Calculated properties

## Li2TeO4 (P4122), at 300 K
DFT (r2SCAN) results
median free path (heat carriers): 46 nm
median speed (heat carriers): 2.8 km/s
median lifetime (heat carriers): 13 ps

## hexagonal BN, holes
PBEsol on HSE06 bands results
conductivity mass at 300 K (a): 1.2 m_e
conductivity mass at 300 K (c): 4.8 m_e

## cubic Mn (I-43m, no. 217)
DFT (r2SCAN) results
mean linear thermal expansion at 300 K: 17.9 ppm/K
mean linear thermal expansion from 300 to 1000 K: 18.6 ppm/K
fully quasi harmonic thermal expansion at 300 K: 19.1 ppm/K
electrons part of thermal expansion: -0.1 ppm/K
mean Gruneisen parameter at 300 K: 1.22
thermal pressure at 300 K: 3.4 MPa/K
lab value: linear thermal expansion coefficient = 22 10⁻⁶/K (α), Grüneisen parameter = 2.42 (expansion)

## Cu2Al2TeSe3 (C2)
DFT (r2SCAN) results
remark: signs depend on the cell's orientation
piezoelectric stress coefficient (e14): 0.01 C/m²
piezoelectric stress coefficient (e16): 0.01 C/m²
piezoelectric stress coefficient (e21): 0.04 C/m²
piezoelectric stress coefficient (e22): -0.01 C/m²
piezoelectric stress coefficient (e23): -0.01 C/m²
piezoelectric stress coefficient (e25): -0.01 C/m²

## CaLaFeTiO6 (Pc), at 600 K
r2SCAN+U results
lattice thermal conductivity: 2.2 W/(m K)
isotopically pure lattice thermal conductivity: 2.2 W/(m K)
lattice thermal conductivity in 100 nm grains: 2.0 W/(m K)
lattice thermal diffusivity: 0.68 mm²/s
isochoric heat capacity: 3.31 MJ/(m³ K)
heat capacity weighted anharmonic linewidth percent of frequency: 7.0

## trigonal BaSb2O6 (P-31m, no. 162)
DFT (r2SCAN) results
isochoric specific heat at 298 K: 0.352 J/(g K)

## orthorhombic La2ZnSnS5 (Cmc2_1, no. 36), holes
HSE06 + SOC results
Seebeck coefficient at 900 K (doping 1e+18 per cm³): 633 μV/K
Seebeck coefficient at 900 K (doping 1e+19 per cm³): 496 μV/K
Seebeck coefficient at 900 K (doping 1e+20 per cm³): 302 μV/K
Seebeck coefficient at 900 K (doping 1e+21 per cm³): 126 μV/K

## orthorhombic LuAlO3 (Pnma, no. 62), electrons
r2SCAN + SOC results
Seebeck coefficient at 900 K (doping 1e+18 per cm³): -747 μV/K
Seebeck coefficient at 900 K (doping 1e+19 per cm³): -549 μV/K
Seebeck coefficient at 900 K (doping 1e+20 per cm³): -354 μV/K
Seebeck coefficient at 900 K (doping 1e+21 per cm³): -178 μV/K

## cubic VRuAs (F-43m, no. 216), electrons
r2SCAN + SOC results
remark: The undoped crystal's own electrons and holes change the coefficient by 10 μV/K or more up to 10¹⁹ per cm³ at 600 K and up to 10²⁰ at 900 K, and the second set's often at heavier doping and lower temperature too. Those values hang on the gap, and on giving electrons and holes the same relaxation time. r2SCAN usually makes a gap too narrow. HSE06 gives these bands a gap of 1.08 eV
highest power factor over relaxation time (with a coefficient of at least 100 microvolt per K, 300 K): 8.7 ×10¹⁰ W/(m K² s)

## orthorhombic ordered Ba0.2Sr0.8S (Immm, no. 71), electrons
HSE06 + SOC results
Seebeck coefficient at 900 K (doping 1e+18 per cm³): -637 μV/K
Seebeck coefficient at 900 K (doping 1e+19 per cm³): -439 μV/K
Seebeck coefficient at 900 K (doping 1e+20 per cm³): -246 μV/K
Seebeck coefficient at 900 K (doping 1e+21 per cm³): -89 μV/K

## rhombohedral ScAlCO (R-3m, no. 166)
HSE06 + SOC results
undoped Seebeck coefficient (600 K): -97 μV/K
undoped Seebeck coefficient (900 K): -74 μV/K

## orthorhombic AgGaS2
DFT (r2SCAN) results
highest mode slope: 6.6 cm-1/GPa
highest mode Gruneisen parameter: 1.18
least Gruneisen parameter of modes from 50 cm-1: -0.2
bulk modulus: 67 GPa
lab value: AgGaS2 (I-42d): bulk modulus = 60 GPa (give or take 8, by high-pressure x-ray diffraction)